First-principles data

ordered HgS0.6Se0.2Te0.2 [Imm2], under an applied pressure of 8 GPa by DFT (PBE) => atomic volume 26.0 Å3/atom
HfF2I2 [Cmmm], under an applied pressure of 0.5 GPa by PET-OMAD-S+D3(BJ) (machine-learned potential) => atomic volume 28.8 Å3/atom
Pd7Ga3 [C2/m], (001) biaxial strain, ε = -1% by DFT (PBE) => atomic volume 15.0 Å3/atom
Ba3ZrTi2O9 [Amm2], (100) biaxial strain, ε = +2% by PET-MAD-S 1.6+D3(BJ) (machine-learned potential) => atomic volume 14.0 Å3/atom
ZrSi7C8 [Pm] by PET-OMAD-S (machine-learned potential) => atomic volume 11.0 Å3/atom
ordered Sc0.5In0.5N [P4/mmm] by DFT-LDA => atomic volume 11.7 Å3/atom
sodium iron trifluoride [Cmcm], (010) biaxial strain, ε = +1% by MACE-MPA-0 (machine-learned potential) => atomic volume 12.9 Å3/atom [measured: unstrained NaFeF3 (Cmcm): volume = 11.95 Å³/atom (300 K, diffraction)]
Li6HgO4 [P42/nmc] by MACE-MPA-0 (machine-learned potential) => atomic volume 10.5 Å3/atom
Ga3PAsSb [Cm] by PBE+D3(BJ) => atomic volume 24.3 Å3/atom
Ti2WCr2B5 [R-3m] by DFT (PBE) => atomic volume 10.3 Å3/atom
AlB3N4 [Imm2], under an applied pressure of 3 GPa by rev-vdW-DF2 => atomic volume 9.6 Å3/atom
ordered InAl0.5Ga0.5O3 [Cm], (001) biaxial strain, ε = -0.75% by DFT (PBEsol) => atomic volume 12.0 Å3/atom
Ga3AsP2O12 [C2], (001) biaxial strain, ε = -1.6% by r2SCAN meta-GGA => atomic volume 12.8 Å3/atom
iron monosilicide [F-43m] by CHGNet 0.3.0 (machine-learned potential) => atomic volume 16.5 Å3/atom
strontium tin oxide [Imma], +2.4% uniaxial strain parallel to [100] by rigid-ion Morse (force field) => atomic volume 13.5 Å3/atom [measured: unstrained SrSnO3 (Pnma): volume = 13.07 Å³/atom (diffraction)]
hydrogen chloride [I4mm] by DFT-LDA => atomic volume 15.9 Å3/atom [measured: HCl (Cmc21): volume = 19.77 Å³/atom (diffraction)]
ordered Hg0.5Cd0.5Se0.5Te0.5 [R3m] by DFT (PBE) => atomic volume 33.3 Å3/atom
bismuth antimonate [Cmmm] by PBE+D3 => atomic volume 14.9 Å3/atom [measured: BiSbO4 (C2/c): volume = 12.86 Å³/atom (293 K, diffraction)]
HfWO5 [Amm2] by PET-OMAD-S (machine-learned potential) => atomic volume 14.0 Å3/atom
ordered WS0.5Se1.5 [C2/m], (100) biaxial strain, ε = +3% by GFN1-xTB (tight binding) => atomic volume 19.3 Å3/atom
ordered GeZr0.5Ti0.5O3 [Pmm2] by SevenNet-l3i5 (machine-learned potential) => atomic volume 13.7 Å3/atom
NiZnInSb [P3m1], +0.5% biaxial strain in the (0001) plane by DFT (PBE) => atomic volume 19.9 Å3/atom
famatinite-type Cu3AsSe4 by DFT-LDA => atomic volume 20.5 Å3/atom
ordered HgS0.5Te0.5 [P3m1], +2% uniaxial strain parallel to [0001] by PW91 => atomic volume 32.1 Å3/atom